Simulation summary

Si-I, (111)-oriented surface, 12.5 Å film, hydrogen-capped; DFT-LDA; conduction band minimum below the vacuum level: 3.99 eV
trigonal Si$_{3}$H (P$\bar{3}$m1, no. 164), isolated sheet, 2 layers; HSEsol; conduction band minimum below the vacuum level: 3.57 eV
SiGe (P-3m1), (11-20) surface, 11.9 Å film, hydrogen-capped; DFT-LDA; conduction band minimum below the vacuum level: 3.77 eV
tetragonal Ca$_{3}$BN$_{3}$ (P4/mmm, no. 123), (110)-oriented surface, 10.0 Å film; GGA-PBE; conduction band minimum below the vacuum level: 1.39 eV
rock-salt RbCl (Fm-3m), (001) surface, 10.0 Å film; DFT-LDA; conduction band minimum below the vacuum level: 1.69 eV; vs experiment: RbCl (Fm-3m): electron affinity 0.5 eV (film, photoelectric yield with synchrotron radiation)
ZnMg$_{2}$O$_{3}$, thin film exposing the (10$\bar{1}$0) face, about 10 Å thick ({211} on the underlying cubic axes); GGA-PBEsol; conduction band minimum below the vacuum level: 3.86 eV
monoclinic W$_{4}$S$_{5}$Se$_{3}$ (Cm, no. 8), isolated sheet, 2 layers; DFT-LDA (remark: doubtful); conduction band minimum below the vacuum level: 3.69 eV
R-Nb$_{2}$O$_{5}$ (C2/m, no. 12), (110)-oriented surface, 3.7 Å film; HSE06@PBE; conduction band minimum below the vacuum level: 3.41 eV; vs experiment: Nb2O5 (phase not stated): electron affinity 4.25 eV
hexagonal CdMgSe$_{2}$ (P6$_{3}$mc, no. 186), (10$\bar{1}$0)-oriented surface, 3.7 Å film; RPBE; conduction band minimum below the vacuum level: 3.21 eV
2H-WS2 (P63/mmc), sheet, 2 layers; DFT-LDA; conduction band minimum below the vacuum level: 4.20 eV; vs experiment: WS2 (R3m): electron affinity 3.62 eV (film, 1 layer, inverse photoemission with UPS)
monoclinic NaN$_{3}$, (100)-oriented surface, 8.9 Å film; HSE06@PBE; conduction band minimum below the vacuum level: 0.89 eV
trigonal PtK$_{2}$C$_{2}$ (P$\bar{3}$m1, no. 164), (11$\bar{2}$0)-oriented surface, 5.1 Å film; r²SCAN; conduction band minimum below the vacuum level: 0.36 eV
MoSSe (P63mc), sheet, 3 layers; PBE0@PBE (remark: doubtful); conduction band minimum below the vacuum level: 2.95 eV
monoclinic SnGeO$_{4}$ (P2$_{1}$/c, no. 14), (010)-oriented surface, 7.0 Å film; GGA-PBE; conduction band minimum below the vacuum level: 6.35 eV
zinc-blende GaN (F$\bar{4}$3m, no. 216), (110)-oriented surface, 9.7 Å film; PBE+D3(BJ); conduction band minimum below the vacuum level: 4.28 eV; vs experiment: GaN (wurtzite, P63mc): electron affinity 4.1 eV (298 K)
W$_{3}$Se$_{5}$S, isolated sheet; SCAN (remark: doubtful); conduction band minimum below the vacuum level: 3.77 eV